Benchmark for Cu(H2PO2)2 (P21/c)

### Volume
| source | value | notes |
|---|---|---|
| r2SCAN+rVV10 | 10.26 Å³/atom | calculated |
| measured | 10.84 Å³/atom | 270 K, diffraction |
| measured | 10.71 Å³/atom | 100 K, diffraction |